{"compound": "InGaNSb", "space_group": "Pmn21", "method": "r2SCAN", "volume [Å³ per atom]": 20}
{"compound": "Al3InAs4", "space_group": "P-43m", "method": "GFN1-xTB (tight binding)", "volume [Å³ per atom]": 23}
{"compound": "scandium oxychloride", "space_group": "Pmmn", "method": "r2SCAN+rVV10", "volume [Å³ per atom]": 18}
{"compound": "Sc6Bi4SeS", "space_group": "C2/m", "method": "LDA", "volume [Å³ per atom]": 23}
{"compound": "CaCoAlSi2", "space_group": "I-4m2", "method": "mBEEF", "volume [Å³ per atom]": 16}
{"compound": "HfZrPd3Ag", "space_group": "Imm2", "method": "HSE06", "volume [Å³ per atom]": 17}
{"compound": "MgHg2SSe2", "space_group": "P3m1", "method": "r2SCAN", "volume [Å³ per atom]": 22}
{"compound": "V2CoSi2", "space_group": "Immm", "method": "PBEsol", "volume [Å³ per atom]": 12}
{"compound": "FeCo", "space_group": "Amm2", "method": "PBEsol", "remark": "doubtful", "volume [Å³ per atom]": 10, "experimental value": "FeCo (Pm-3m): volume 11.66 Å³/atom (diffraction)"}
{"compound": "Ga2AlN3", "space_group": "P3m1", "system": "at 5 GPa", "method": "PET-MAD-S 1.6 (machine-learned potential)", "volume [Å³ per atom]": 11}
{"compound": "CuIn", "space_group": "P63/mmc", "system": "+3% uniaxial strain along [1-100]", "method": "MACE-MPA-0 (machine-learned potential)", "volume [Å³ per atom]": 19}
{"compound": "TaMo3", "space_group": "P4/mmm", "method": "PBEsol", "volume [Å³ per atom]": 16}
{"compound": "SnGe6Si", "space_group": "P3m1", "system": "at 1.5 GPa", "method": "PBEsol", "volume [Å³ per atom]": 23}
{"compound": "NbMo7", "space_group": "Cmmm", "method": "HSE06", "volume [Å³ per atom]": 16}
{"compound": "Cr2Ni", "space_group": "Fmmm", "method": "HSEsol", "volume [Å³ per atom]": 11}
{"compound": "Pb2MgSnTe4", "space_group": "R3m", "method": "r2SCAN", "volume [Å³ per atom]": 32}
{"compound": "CaPtAs2O8", "space_group": "C2/m", "method": "r2SCAN", "volume [Å³ per atom]": 13}
{"compound": "niobium diarsenide", "space_group": "C2/m", "method": "PBEsol", "volume [Å³ per atom]": 18, "experimental value": "volume 18.01 Å³/atom (295 K, diffraction)"}
{"compound": "CuAu-type silver indium sulfide", "method": "SOGGA", "volume [Å³ per atom]": 24, "experimental value": "AgInS2 (R-3m): volume 19.76 Å³/atom (diffraction)"}
{"compound": "Ta2RhNiCu2Al2", "space_group": "P-4m2", "method": "r2SCAN", "volume [Å³ per atom]": 14}
{"compound": "Ru2HfGe2", "space_group": "I4/mmm", "method": "mBEEF", "volume [Å³ per atom]": 16}
{"compound": "KScSe2", "space_group": "R-3m", "method": "TM", "volume [Å³ per atom]": 26}
{"compound": "Cs2KLa3Te6", "space_group": "C2/m", "method": "PBEsol", "volume [Å³ per atom]": 41}
{"compound": "TiMo7", "space_group": "P4/mmm", "method": "PBEsol", "volume [Å³ per atom]": 15}
{"compound": "silver tantalate", "space_group": "R-3c", "method": "B3LYP", "volume [Å³ per atom]": 13, "experimental value": "AgTaO3 (R3c): volume 12.10 Å³/atom (diffraction)"}
{"compound": "Cd6SSeTe4", "space_group": "P3m1", "method": "PBEsol", "volume [Å³ per atom]": 31}
{"compound": "Cu4Ni2Sn3Sb3", "space_group": "R32", "system": "biaxial ε_∥ = +3%, (11-20) plane", "method": "r2SCAN", "volume [Å³ per atom]": 19}
{"compound": "AlIn3Se8", "space_group": "Cm", "method": "rVV10", "volume [Å³ per atom]": 26}
{"compound": "Cu4Zn2Ge2Se5S3", "space_group": "P1", "method": "HSE06", "volume [Å³ per atom]": 21}
{"compound": "Mg4TeS3", "space_group": "P-43m", "method": "PET-MAD-S 1.6 (machine-learned potential)", "volume [Å³ per atom]": 25}
{"compound": "Rb2AgRhH6", "space_group": "P-3m1", "method": "WC", "volume [Å³ per atom]": 16}
{"compound": "Cd5Hg2S6Se", "space_group": "Imm2", "system": "-1% strain applied along the [100] axis", "method": "Stillinger-Weber (force field)", "volume [Å³ per atom]": 25}